Computed values

At the DFT (PBEsol) level, BaSr3Ni2Bi2O12 (P-4m2) shows a mean atomic volume of 12.9 Å3/atom.
According to r2SCAN meta-GGA, VNi (Cmmm) has a mean atomic volume of 11.8 Å3/atom.
According to r2SCAN meta-GGA, Na2ScSbSe4 (P2/m) has a mean atomic volume of 24.5 Å3/atom.
At the r2SCAN meta-GGA level, PtSbAs (P213) shows a mean atomic volume of 20.4 Å3/atom.
At the HSE06 hybrid DFT level, tetragonal GeS2 (I-42d) shows a mean atomic volume of 24.6 Å3/atom. When it is measured, the volume is 22.88 Å³/atom (diffraction).
According to SevenNet-l3i5 (machine-learned potential), MgPtZn (F-43m) has a mean atomic volume of 19.1 Å3/atom.
At the DFT (PBEsol) level, ScTaAu8 (P4/m) shows a mean atomic volume of 17.0 Å3/atom.
At the r2SCAN meta-GGA level, La2Ru2GeSi (P4mm) shows a mean atomic volume of 21.9 Å3/atom.
According to HSE06 hybrid DFT, Al5As2Sb3 (R3m) has a mean atomic volume of 26.7 Å3/atom.
According to r2SCAN meta-GGA, Y3Sc3RhPbSi (P-6) has a mean atomic volume of 24.0 Å3/atom.
At the DFT (PBEsol) level, La4InGa2 (R-3m) shows a mean atomic volume of 28.7 Å3/atom.
At the DFT (PBEsol) level, Ba3SiO (I4/mcm) shows a mean atomic volume of 29.8 Å3/atom.
According to PET-OMat-S (machine-learned potential), Hf2TiVMo8 (P-4m2) has a mean atomic volume of 17.3 Å3/atom.
At the DFT (PBEsol) level, Ga2SiS (I-42d) shows a mean atomic volume of 21.3 Å3/atom.
At the r2SCAN meta-GGA level, CaRuGa2 (Pnma) shows a mean atomic volume of 18.8 Å3/atom.
According to PET-OMat-S+D3(BJ) (machine-learned potential), Zr2TiS4Se2 (Cm) has a mean atomic volume of 21.5 Å3/atom.
At the DFT (PBEsol) level, RbNaCuP (P21/m) shows a mean atomic volume of 25.3 Å3/atom.
At the PET-OMAD-S (machine-learned potential) level, MgLaAgSi2 (I-4m2) shows a mean atomic volume of 19.8 Å3/atom.
According to SevenNet-0 (machine-learned potential), Sc2MoSi2 (P4/mbm) has a mean atomic volume of 17.2 Å3/atom.
At the r2SCAN+D3(BJ)-ATM level, Ag3AsS4 (I-42m) shows a mean atomic volume of 22.4 Å3/atom. In experiments on Ag3AsS4 (Pmn21), the volume is 22.33 Å³/atom (diffraction).
At the PET-OMat-S (machine-learned potential) level, Co4ZnGa3 (P4/mmm) shows a mean atomic volume of 11.9 Å3/atom.
According to HSE06 hybrid DFT, tetragonal zircon BiVO4 has a mean atomic volume of 14.3 Å3/atom. In experiments on it, the volume is 14.63 Å³/atom (diffraction).
According to DFT (PBEsol), BaSrTiRuO6 (F-43m) has a mean atomic volume of 12.2 Å3/atom.
According to DFT (PBEsol), NiPdSe2 (Pnnm) has a mean atomic volume of 16.5 Å3/atom.
At the PET-OMat-S (machine-learned potential) level, Cr5NiS8 (P-1) (remark: not the ground state) shows a mean atomic volume of 16.2 Å3/atom.
According to DFT (PBEsol), Ba6HfO8 (Fm-3m) has a mean atomic volume of 20.2 Å3/atom.
At the SevenNet-l3i5 (machine-learned potential) level, ordered CdAs0.75P1.25 (P1) shows a mean atomic volume of 26.0 Å3/atom.
According to DFT (PBEsol), LiSi2As3 (Imm2) has a mean atomic volume of 21.3 Å3/atom.
At the CHGNet 0.3.0 (machine-learned potential) level, FeB (Pnma) shows a mean atomic volume of 8.0 Å3/atom. Experimentally, it has a volume of 8.23 Å³/atom (300 K, diffraction).
According to BEEF-vdW, HfTiTa2Ge2 (I4mm) has a mean atomic volume of 18.0 Å3/atom.
At the PET-OMat-S (machine-learned potential) level, Zr5TeS3 (Cm) shows a mean atomic volume of 21.5 Å3/atom.
At the HSE06 hybrid DFT level, Ti4Fe2PdPtSb4 (I-4) shows a mean atomic volume of 17.9 Å3/atom.